* SrMg4 in I4/m, (110) surface, 10.2 Å film: r2SCAN work function 3.8 eV
* In4Ga2AlP7 in R3m, Mg substituting for In (site 3 of 4), 1 in 12: r2SCAN lattice constant a 4.020 Å, lattice constant c 69.87 Å, mean distance from the doped site to its 4 nearest neighbours 2.489 Å, change in volume per atom -0.383 %
* Ge3Si10Sn3 in Cm, monoclinic, neutral native Sn interstitial (Sn_i), pure-element reservoirs, 32-atom supercell: BLYP (remark: doubtful: it includes the strain energy of another functional's geometry) formation energy 4.3 eV
* Cl7Nb3Te, neutral Cl vacancy (VCl) (site 2 of 3) in a sheet, calculated in a cell of 33 atoms: HSE06 (remark: doubtful: differences from other cells or methods may come from unequal k-meshes, smearings or other settings) ionization energy 4.9 eV
* P4Ta3Ti in C2, monoclinic: PET-OMat-S (machine-learned potential) bulk modulus 194 GPa
* AlRu3SnY in P-6m2, hexagonal: HSE06 density of states within about 0.4 eV of the Fermi level 0.649 states/eV per atom
* silver tetracyanoborate in P-43m, cubic, As substitutional on C (AsC), sublattice concentration 1/16: LDA (remark: doubtful: it includes the strain energy of another functional's geometry) substitution energy 2.7 eV
* AlPt6Zn8 in R-3, rhombohedral, (0001) slab, 10.3 Å thick layer: optPBE-vdW density of states within about 0.2 eV of the Fermi level 0.407 states/eV per atom
* KNiIrCl6 in P312, neutral K interstitial, 27-atom cell, from the pure elements: PBEsol formation energy -1.4 eV
* GePb4Te5 in I4, tetragonal, (100) slab, 15.0 Å thick layer: LDA electron affinity 4.0 eV
* BCuTi in Cmcm, orthorhombic, (001) slab, 7.5 Å thick layer: r2SCAN mean distance to the nearest neighbour 2.074 Å, distance between the film's outermost nuclei 6.080 Å, shortest distance between two atoms 1.720 Å
* AuLa2Si2Zn in P-6m2, hexagonal, Y substitutional on La (YLa), sublattice concentration 1/8: r2SCAN+SOC density of states within about 0.4 eV of the Fermi level 0.590 states/eV per atom
* SbScSe3 in P2_1/m, monoclinic: PET-OMAD-S+D3(BJ) (machine-learned potential) formation energy -0.9 eV per atom
* Pb7S5Se2 in I4/mmm, tetragonal, neutral S-on-Se antisite defect (SSe), pure-element reservoirs, 28-atom supercell: LDA formation energy -0.2 eV
* InGa4P4As in Cm, (010) surface, 3.9 Å film: HSE06 electron affinity 3.4 eV
* CsMnAs in P4/nmm, neutral Mn-on-As antisite, 24-atom cell: LDA (remark: doubtful: this method may have relaxed the cell to another structure than the given one) density of states within about 0.4 eV of the Fermi level 0.718 states/eV per atom
* YRhAu2 in P4/mmm, neutral Y vacancy, 32-atom cell, from the pure elements: r2SCAN+SOC formation energy 4.1 eV
* LaPd2GeSb in Cmme, Sn substituting for Ge, 1 in 6: PBEsol density of states within about 0.4 eV of the Fermi level 0.432 states/eV per atom
* Cr2Ir2C in C2/m: vdW-DF-C09 density of states within about 0.4 eV of the Fermi level 0.780 states/eV per atom
* Al2InP3 in Cc, monoclinic, (010) slab, 17.8 Å thick layer: HSE06 surface energy 0.8 J/m²
* 4H-tin disulfide, Hf substitutional on Sn (HfSn), 25% Hf-doped: HISS calculated widest gap near the Fermi level 2.381 eV, calculated gap between filled and empty levels 2.381 eV; vs observed: undoped SnS2 (4-layer polytype, P63mc): band gap 2.22 eV (optical absorption)
* Ba6Ge3Si2SnZn6 in P-62m, hexagonal: PET-MAD-S 1.6 (machine-learned potential) bulk modulus 46 GPa
* CuHfNS in R-3m, rhombohedral, As substitutional on S (AsS), sublattice concentration 1/8: r2SCAN+rVV10 substitution energy 1.9 eV
* CaLaCuTe3 in Cmcm, Hg substituting for Cu, 1 in 6: PBEsol (remark: doubtful) substitution energy 0.8 eV
* Mg2InGa in P4/mmm, neutral In-on-Mg antisite, 32-atom cell: HSE06 density of states within about 0.4 eV of the Fermi level 0.326 states/eV per atom
* Ba3In4Ir4 in I-42m, tetragonal, neutral Ir vacancy (VIr), calculated in a cell of 33 atoms: r2SCAN mean outward shift of the defect site's first shell of neighbours 0.077 Å, largest shift of a host atom 0.249 Å
* PtZn3 in I4/mmm, tetragonal, (100) slab, 5.6 Å thick layer: MACE-MPA-0 (machine-learned potential) surface energy 1.2 J/m²
* Rh3S8 in R-3, rhombohedral, P substitutional on S (PS) (4-fold site), sublattice concentration 1/24: PBEsol substitution energy -1.0 eV
* niobium disilicide in P3_112, trigonal, Zr substitutional on Nb (ZrNb), sublattice concentration 1/9: PET-OMat-S (machine-learned potential) substitution energy 0.1 eV
* In4GaN5 in Imm2: HSEsol electron effective mass 0.07 electron masses
* C2GaGeHf4 in P-6m2, hexagonal: LDA (VWN) density of states within about 0.4 eV of the Fermi level 0.322 states/eV per atom
* Cl6In2RbY in R3, rhombohedral: DD-RSH-CAM calculated widest gap near the Fermi level 5.513 eV, calculated gap between filled and empty levels 5.513 eV